Calculated properties

formula  symmetry  case  theory  remark  result  observed
Ge4Si7Sn  P3m1  -  r2SCAN meta-GGA  -  formation energy from the elements 0.1 eV atom⁻¹  -
Co2Lu3Zn  P4/mmm  -  HISS  -  DOS within ~0.2 eV of EF 0.494 states/eV per atom; spin polarization around the Fermi energy 11.62 %; max. atomic spin moment ms 1.642 μB  -
Co2Sc3Zn  P4/mmm  -  r2SCAN meta-GGA  not the ground state; doubtful  bulk modulus B0 108 GPa  -
Ag3AsO4  R3c  -0.5% uniaxial deformation along [11-20]  CAM-B3LYP  -  calculated electronic band gap 4.5 eV  unstrained Ag3AsO4 (P-43n): band gap 1.6 eV (powder)
Al4Ba2Ga3Ge  P-4m2  -  DFT (PBEsol)  -  bulk modulus B0 57 GPa  -
SSb2Te2  Cm  -  rev-vdW-DF2  -  mean atomic volume 30 Å3/atom  -
C6Si3Ta2Ti  P3m1  +3% equibiaxial strain in (11-20)  HSEsol  -  mean atomic volume 12 Å3/atom  -
C10H6O6  C2/c  at 1 GPa  HISS  -  calculated electronic band gap 3.4 eV  -
C5Ti3W2  R-3m  -  DFT (PBEsol)  -  formation energy from the elements -0.5 eV atom⁻¹  -
CaGa4O7  C2/c  +0.5% uniaxial deformation along [010]  r2SCAN meta-GGA  -  unit-cell parameter a 13.12 Å; b lattice parameter 9.193 Å; c-axis lattice parameter 5.630 Å; theoretical density 4.359 g/cm3; ⟨dNN⟩ 1.874 Å; smallest first-neighbour distance of gallium 1.811 Å  -
Cd2PbSiAs4  I-42m  -  DFT (PBEsol)  -  mean atomic volume 27 Å3/atom  -
Sc2CrPt9  P4/mmm  -  r2SCAN meta-GGA  -  formation energy from the elements -0.8 eV atom⁻¹  -
O4Rb3Tc  I-42m  +2% uniaxial deformation along [100]  r2SCAN meta-GGA  -  CBM effective mass 1.68 mₑ  -
MgPb3S4  C2/m  +2% equibiaxial strain in (001)  HSE06 hybrid DFT  -  unit-cell parameter a 13.84 Å; b lattice parameter 4.159 Å; c-axis lattice parameter 7.094 Å; theoretical density 6.404 g/cm3; ⟨dNN⟩ 2.724 Å; smallest first-neighbour distance of magnesium 2.611 Å  -
A15 Nb  -  -  DFT (PBEsol)  -  DOS within ~0.2 eV of EF 1.424 states/eV per atom  -
CrMo2N5W2  P3m1  -  MGGAC  -  DOS within ~0.4 eV of EF 0.693 states/eV per atom  -
NiPt  Amm2  +1% uniaxial deformation along [001]  MEAM (force field)  -  mean atomic volume 13 Å3/atom  -
C2H6Se6  P2_1/c  -1% uniaxial deformation along [010]  r2SCAN+D3(BJ)  -  CBM effective mass 1.42 mₑ  -
CdGeO3  R-3c  -  r2SCAN meta-GGA  -  theoretical density 7.458 g/cm3; ⟨dNN⟩ 1.972 Å; unit-cell parameter a 5.274 Å; c-axis lattice parameter 12.92 Å; mean bond length between the Cd site and its 3 nearest neighbours 2.205 Å  CdGeO3 (diopside type, C2/c): density 5.7 g/cm³ (direct density measurement)
C10H8ClNO2S  P-1  -  r2SCAN+D3(BJ)  -  mean atomic volume 11 Å3/atom  -
SeSn  I4/m  +0.8% equibiaxial strain in (001)  DFT (PBEsol)  -  CBM effective mass 0.43 mₑ  -
hexagonal GaS  -  -1.5% uniaxial deformation along [11-20]  r2SCAN+D3(BJ)  -  mean atomic volume 21 Å3/atom  unstrained GaS (P63/mmc): volume 21.57 Å³/atom (diffraction)
ordered Hf0.5Ti0.5IrCoGa  P-4m2  -  HISS  -  DOS within ~0.2 eV of EF 0.202 states/eV per atom; spin polarization around the Fermi energy 99.89 %; max. atomic spin moment ms 1.634 μB  -
AuCd4  I4/m  -  r2SCAN+SOC  -  DOS within ~0.2 eV of EF 0.347 states/eV per atom  -